First-principles data

FePtNi [P3m1], +2% biaxial strain in the (0001) plane / optB86b-vdW / density of states N(E) averaged over approximately E$_F$ ± 0.2 eV: 0.965 states/eV per atom / average electron speed at the Fermi level: 3.610 10⁵ m/s / spin polarization ratio near the Fermi energy: -60.97 % / maximum site-projected spin moment: 2.826 μ_B / strain energy per atom: 12.70 meV atom⁻¹ / half-trace of the in-plane stress tensor (compression negative): 7.523 GPa
pyrolusite (manganese dioxide), -1.5% biaxial strain in the (001) plane / LDA / density of states N(E) averaged over approximately E$_F$ ± 0.2 eV: 0.245 states/eV per atom / maximum site-projected spin moment: 2.574 μ_B [experiment: unstrained MnO2 (P42/mnm): ordered moment = 2.34 μB (for Mn)]
Cs$_3$BrI$_2$ [I4/mmm] / r²SCAN / atomic volume: 56.0 Å^3/atom
LaHg2 [P6/mmm] / GGA-PBE / atomic volume: 27.3 Å^3/atom [experiment: volume = 25.83 Å³/atom (diffraction)]